Computed values

## calcium magnesium silicide CaMgSi [P63mc]
PBEsol+SOC results
remark: doubtful: it includes the strain energy of another functional's geometry
formation energy: -0.40 eV atom⁻¹

## potassium lithium magnesium arsenide KLiMg2As2 [P4mm]
PBEsol+D3 results
formation energy: -0.67 eV atom⁻¹

## Mo3STe5 [P3m1]
r2SCAN+rVV10 results
formation energy: -0.22 eV atom⁻¹

## scandium iridium rhodium silicide ScIrRhSi2 [I-4m2]
AM05 results
formation energy: -1.06 eV atom⁻¹

## Ba-Sr-Cd-Zn compound BaSrCd2Zn2 [P-3m1]
LDA results
formation energy: -0.25 eV atom⁻¹

## SrZnNBr [R-3m]
LDA results
formation energy: -1.15 eV atom⁻¹

## Ba-Ca compound Ba3Ca [P-6m2]
GGA-PBEsol results
formation energy: 0.04 eV atom⁻¹

## Sc2SeS [R3m]
PET-OMat-S (machine-learned potential) results
formation energy: -1.76 eV atom⁻¹

## příbramite (CuSbSe2) [Pnma]
GGA-PBEsol results
formation energy: -0.20 eV atom⁻¹
lab value: formation enthalpy -98.49 kJ/mol, or -0.2552 eV/atom (powder, 298 K, EMF)

## Bi2O2BrI [P4mm]
rev-vdW-DF2 results
formation energy: -1.30 eV atom⁻¹

## tantalum copper germanide TaCuGe [P4/nmm]
r2SCAN+SOC results
formation energy: -0.22 eV atom⁻¹

## GeTi3C3Sn [Amm2]
OFR2 results
remark: doubtful: it includes the strain energy of another functional's geometry
formation energy: 0.16 eV atom⁻¹

## BaSiF6 [Fm-3m]
r²SCAN results
formation energy: -3.70 eV atom⁻¹
lab value: BaSiF6 (R-3m): formation enthalpy -2894 kJ/mol (298 K)

## Zr-Fe-Ni compound Zr4FeNi [P4/mmm]
r²SCAN results
formation energy: -0.11 eV atom⁻¹

## Ni-Au-Pd compound NiAu5Pd2 [C222]
GGA-PBEsol results
formation energy: -0.02 eV atom⁻¹

## strontium tantalum oxide SrTa2O6 [P-31m]
r²SCAN results
formation energy: -3.26 eV atom⁻¹